Calculated properties

| Crystal | Symmetry | System | Functional | Remark | Volume [Å³/atom] | lab value |
|---|---|---|---|---|---|---|
| SrNi2In3 | P6/mmm | - | WC | - | 20.6 | - |
| antiperovskite Sr₃SnO | Pm-3m | - | MACE-MPA-0 (machine-learned potential) | - | 27.5 | - |
| CdZn₃Se₄ (cadmium zinc selenide) | P-4m2 | - | PBEsol+U | - | 23.4 | - |
| Hf₂SnN (hafnium tin nitride) | R-3m | - | DFT-PBEsol | - | 16.5 | - |
| CrB-type HfAl | - | - | DFT-r2SCAN | - | 18.8 | - |
| chalcopyrite MgGeAs₂ | - | at 1.5 GPa | DFT-PBEsol | - | 24.0 | - |
| K₂H₂TeS | Cm | - | GAM | - | 27.2 | - |
| intermetallic LaIn₂ | Imma | - | DFT-PBEsol | - | 27.3 | - |
| beta-PbO | Pbcm | +1% biaxial strain in the (100) plane | optB86b-vdW | - | 19.6 | unstrained PbO (Pbcm): volume 19.08 Å³/atom (diffraction) |
| A15 V₃Al | - | +1.5% uniaxial strain along [110] | DFT-r2SCAN | - | 13.7 | - |
| Sc2NbVSi2 | P-4m2 | - | HSE03 | doubtful | 17.6 | - |
| ZnHOF | R3m | started as R3m | r2SCAN+D3(BJ)-ATM | - | 10.0 | ZnHOF (Pnma): volume 9.38 Å³/atom (diffraction) |
| WC-type MoN | P-6m2 | - | OFR2 | - | 10.0 | MoN (P63mc): volume 10.01 Å³/atom (diffraction) |
| Sr₃As₂ (strontium arsenide) | P-3m1 | - | optB88-vdW | doubtful: it relaxed to a cell whose proportions differ from the given one's by over 8% | 33.7 | - |
| YScIn₂N₄ (yttrium scandium indium nitride) | R-3m | - | DFT-r2SCAN | - | 12.8 | - |
| TiTaSi₂ (titanium tantalum silicide) | Immm | - | MACE-MPA-0 (machine-learned potential) | - | 15.1 | - |
| NaAuPbTe₂ (sodium gold lead telluride) | P2/c | - | optB88-vdW | - | 33.5 | - |
| Mg₂Zn₅S₇ (magnesium zinc sulfide) | R3m | - | PET-OMat-S (machine-learned potential) | - | 21.0 | - |
| NaMoTl₂F₆ (sodium molybdenum thallium fluoride) | Fm-3m | +2% biaxial strain in the (111) plane | PET-OMat-S (machine-learned potential) | - | 17.5 | unstrained NaMoTl2F6 (Fm-3m): volume 16.17 Å³/atom (diffraction) |
| Hf₂TiTe₃H₆ | Cm | - | MS-PBEl | - | 13.2 | - |
| Sr₂SnO₄ (strontium tin oxide) | Cmce | at 2.5 GPa | DFT-PBEsol | - | 14.5 | - |
| CsLuSe₂ (cesium lutetium selenide) | P-3m1 | - | MS0 | - | 31.8 | - |
| Cs₃PS₃ | R3m | -0.75% uniaxial strain along [1-100] | BLYP | doubtful: it relaxed to a cell whose proportions differ from the given one's by over 8% | 40.2 | - |
| intermetallic Hf₄CoPd | P4/mmm | - | DFT-PBEsol | - | 17.9 | - |
| LiGaS₂ (lithium gallium sulfide) | I-42d | - | mBEEF | - | 19.8 | LiGaS2 (Pna21): volume 20.01 Å³/atom (diffraction) |
| Sn₄Ge₃Si₃ | Imm2 | - | DFT-PBEsol | - | 26.3 | - |
| 4H-SiC | P6₃mc | +0.5% biaxial strain in the (10-10) plane | DFT-r2SCAN | - | 10.4 | unstrained SiC (R3m): volume 10.33 Å³/atom (diffraction) |
| Ca₂Mg₂AsSe₂Cl | Imm2 | - | PET-OMAD-S (machine-learned potential) | - | 22.9 | - |
| SnSi₆C | P3m1 | at 5 GPa | DFT-PBEsol | - | 18.0 | - |
| ZrVGe (zirconium vanadium germanide) | I4/mmm | - | DFT-HSE06 | - | 16.7 | - |
| Ti₃AlC₂ MAX phase | - | - | r2SCAN+SOC | - | 12.7 | - |
| intermetallic TaCu | P4/mmm | - | DFT (LDA) | - | 14.1 | - |